We ran r2SCAN+rVV10 on KSi<sub>2</sub>N<sub>3</sub> (Cmc2<sub>1</sub>) and found that its volume is 11.1 Å³/atom.

When BaZnMnN<sub>2</sub> (P4/nmm) is calculated with r²SCAN, the volume is 14.6 Å³/atom.

When Ba(OH)F·H<sub>2</sub>O (Pm) is calculated with r2SCAN+rVV10, the volume is 10.0 Å³/atom.

We ran r2SCANh on KNO3 (R3m) and found that its volume is 15.1 Å³/atom. In experiments on it, the volume is 15.92 Å³/atom (diffraction).